Simulation summary

TaTc<sub>2</sub>Si [Fm-3m] / r2SCAN meta-GGA / energy of formation: -0.54 eV per atom
Li<sub>3</sub>Sn [P6<sub>3</sub>/mmc] / r2SCAN meta-GGA / energy of formation: -0.33 eV per atom
YAg<sub>2</sub>ScF<sub>12</sub> [P-1] / r2SCAN+rVV10 / density: 4.32 g/cm³ / cohesive energy: 4.35 eV/atom
cubic antiperovskite Ca<sub>3</sub>PN / HSE06 hybrid DFT / theoretical band gap: 1.61 eV
Cs<sub>2</sub>NaGaP<sub>2</sub> [Ibam] / vdW-DF3-opt2 / volume: 28.6 Å³ per atom
Li<sub>2</sub>PbBi [I4/mmm], ISPIN = 1 / r2SCAN+rVV10 / volume: 23.1 Å³ per atom
CuInZrO4 [R3m] / r2SCAN meta-GGA / highest vibration at Γ, without the longitudinal shift: 915 cm⁻¹
β-Cd(OH)<sub>2</sub> / r2SCAN meta-GGA / energy of formation: -1.16 eV per atom [experiment: formation enthalpy -560.7 kJ/mol, or -1.162 eV/atom (298.15 K, precipitated)]
BaSrYSbO<sub>6</sub> [F-43m] / HSE06 hybrid DFT / theoretical band gap: 5.71 eV
K2ThC6Sb2 [P-3m1] / r2SCAN meta-GGA / volume: 20.8 Å³ per atom
arsenopyrite-type FeAsSe, temperature: 300 / Boltzmann equation in r2SCAN / mean lattice thermal conductivity in r2SCAN at 300 K: 24.9 W/(m K)
KAg2P [I4/mmm] / HSE06 hybrid DFT / theoretical band gap: 0.78 eV
CaY<sub>2</sub>Sn<sub>2</sub> [P4/mbm] / GGA-PBE / net moment: 0.00 μB per atom
MoO3·H2O [Cmc21] / PET-MAD, harmonic, on a structure that the potential relaxed and DFT didn't / lowest optical phonon at Γ (negative if imaginary) by a learned potential: -205 cm⁻¹ / highest phonon at Γ without the LO shift by a learned potential: 3642 cm⁻¹ / lowest phonon among the waves that double the cell (negative if imaginary) by a learned potential: -217 cm⁻¹ / most imaginary phonon (negative, or 0 if there is none) by a learned potential: -217 cm⁻¹ / top of the phonon spectrum by a learned potential: 3652 cm⁻¹
CsNbI<sub>6</sub> [F-43m] / r2SCAN meta-GGA / complexity factor with 10²¹ holes per cm³ at 600 K: 2.7
K<sub>2</sub>TaNbO<sub>6</sub> [Pm] / HSE06 hybrid DFT / theoretical least direct gap: 3.58 eV / theoretical band gap with spin-orbit coupling: 3.50 eV [experiment: KTa0.5Nb0.5O3 (alloy): band gap 3.6 eV]
TaTc [Pm-3m] / r2SCAN, from the Fermi surface / mean plasma frequency: 5.41 eV
CuNbO<sub>3</sub> [C2/m] / the Bethe-Salpeter equation (on r2SCAN's bands) / binding energy of the lowest singlet exciton by the Bethe-Salpeter equation: 0.454 eV / height of the first bright exciton above the lowest singlet: 14 meV / separation of the lowest singlet from the first that isn't dark: 14 meV / total oscillator strength of the first bright exciton: 0.19 per nm³ / best-polarised oscillator strength of the first bright exciton: 0.6 per nm³ / height of the lowest singlet exciton above the lowest triplet: 62.0 meV
DyHgSn [P-62m] / r2SCAN meta-GGA (remark: 4f moments left out) / net moment: 0.00 μB per atom
NaLiSO<sub>4</sub> [I-4] / r2SCAN meta-GGA / volume: 13.4 Å³ per atom [experiment: NaLiSO4 (P31c): volume 11.83 Å³/atom (296 K, diffraction)]
NaCu<sub>4</sub>S<sub>4</sub> [P-3m1] / r2SCAN meta-GGA / highest vibration at Γ, without the longitudinal shift: 441 cm⁻¹ / lowest optical vibration: 32 cm⁻¹ / frequency of Na in step with its own copies: 149 cm⁻¹
Tc<sub>2</sub>FeP<sub>4</sub> [C2/m] / GGA-PBEsol / lowest optical vibration at Γ: 196 cm⁻¹ / highest vibration at Γ, without the longitudinal shift: 430 cm⁻¹ / root-mean-square frequency of the vibrations: 289 cm⁻¹
RhAu<sub>3</sub>Sn<sub>4</sub> [P-3m1] / r2SCAN+rVV10 / energy of formation: -0.24 eV per atom
tolovkite (IrSbS) [P213] / r2SCAN meta-GGA / electronic permittivity: 14.60 / lowest optical vibration at Γ: 110 cm⁻¹ / highest vibration at Γ, with the longitudinal shift: 357 cm⁻¹ / polar coupling factor 1/ε∞ − 1/ε0: 0.0154
BiVO4 [Cmcm] / GGA-PBE / volume: 16.7 Å³ per atom [experiment: BiVO4 (Pbcn): volume 13.44 Å³/atom (diffraction)]
Pd5SiBi [P4/mmm] / r2SCAN meta-GGA / energy of formation: -0.46 eV per atom
Cs<sub>3</sub>H(SH)<sub>2</sub> [C2/m] / evGW0 / theoretical band gap: 5.57 eV
LaAcI<sub>2</sub> [P-3m1] / r2SCAN meta-GGA / density: 7.21 g/cm³ / energy above competing phases: 23 meV/atom / cohesive energy: 3.72 eV/atom / states at Fermi level: 0.42 per eV per atom
LiBr·H<sub>2</sub>O [Pmma] / HSE06 hybrid DFT / theoretical band gap: 5.79 eV
chalcopyrite AgGaS<sub>2</sub> [I-42d] / DD-RSH-CAM with spin-orbit coupling / theoretical band gap: 2.78 eV [experiment: band gap 2.7 eV (chalcopyrite, 298 K)]
GeCl<sub>2</sub> [P2<sub>1</sub>/c] / r2SCAN meta-GGA / hole mass in the heaviest direction: 19.76 mₑ / density-of-states mass of the holes: 3.88 mₑ / holes' distance to the next band at their edge: 0.02 eV / holes' least distance to the next band, among the states near their edge: 0.00 eV
BiRhO [P4/nmm] / GGA-PBE / theoretical band gap: 0.00 eV